First-principles data

Within DFT-PBEsol, a (100) slab of YMn2GeSi (about 8 Å thick, with Re for the outermost Mn) is found to have a mean nearest-neighbor separation of 2.499 Å, a distance between the outermost atomic planes of 6.830 Å and a dNN between a substituted site and the rest of the film of 2.390 Å. Within hybrid DFT (HSE06), a (010)-oriented surface of TaCo2B4 in #71 (7.8 Å film) (remark: doubtful: it includes the strain energy of another functional's geometry) is found to have an E_surf of 3.89 J/m². Within TM, the neutral point defect v_N (next to 3 Hf and 3 Y) in Y5Hf3N8 in #166 (32-atom cell, from the pure elements) (remark: doubtful: it includes the strain energy of another functional's geometry) is found to have a formation energy E_f of 4.19 eV. Ti2MoGe6 in C222 was studied in DFT-PBEsol, where its density of states within about 0.2 eV of the Fermi energy equals 0.333 states/eV per atom. A (001)-oriented surface of CaLaSi2 in #63 (16.4 Å film) was studied in hybrid DFT (HSE06), where its calculated bandgap energy equals 0.00 eV. Within DFT (r2SCAN), Y6BS5 in #12 is found to have a shortest interatomic distance d_min of 2.588 Å. Within DFT-PBEsol, Cs2Te3 in Cmc21 is found to have an atomic volume of 42.6 Å3/atom. Within HISS, a (11-20)-oriented surface of Mg2Sc2Pt3 in #166 (9.1 Å film) is found to have a calculated bandgap energy of 0.00 eV. Within rVV10, MnGeTe3 in R-3 is found to have an atomic volume of 28.5 Å3/atom. Within M06-2X, the point defect B_C in rhombohedral β-CuCNS (1 in 13) is found to have a maximum atom-resolved spin moment of 0.718 μB. The point defect In_V in MoVTe4 in #164 (1 in 6) was studied in r2SCAN+rVV10 (remark: doubtful: the moment doesn't fit the electron count, so bands are partly filled on this k-mesh), where its net spin magnetic moment per cell equals 7.164 μB and its maximum atom-resolved spin moment equals 1.983 μB. Within hybrid DFT (HSE06), Cu2WO4 in #2 is found to have a calculated widest gap in the density of states around EF of 2.651 eV and a calculated E_gap (HOMO-LUMO) of 2.651 eV. When Cu2WO4 (P1) is measured, the band gap is 1.97 eV (powder, diffuse reflectance).